DFT results

With GGA-PBE, we obtain for ZnGeTi2O6 in R3 a cell volume per atom of 11.4 Å3/atom.
Calculations on La2TiFeO6 in Fm-3m with PBEsol+U yield a near-Fermi-level density of states (DOS, window half-width ≈ 0.2 eV) of 0.268 states/eV per atom, a spin polarization around the Fermi energy of -90.04 % and a max. atomic spin moment ms of 4.116 μ_B.
Calculations on gamma-TiCu in P4/nmm with revTPSS (remark: doubtful: it includes the strain energy of another functional's geometry) yield a formation energy per atom of -0.13 eV atom⁻¹. Measurements on TiCu (P4/nmm) find a formation enthalpy of -22.25 kJ/mol (calorimetry).
With SevenNet-l3i5 (machine-learned potential), we obtain for ScGa2AlN4 in Pm (-2% [010] uniaxial strain) a total energy per atom referenced to zero strain of 3.492 meV atom⁻¹ and a uniaxial stress (tension positive) of -4.659 GPa.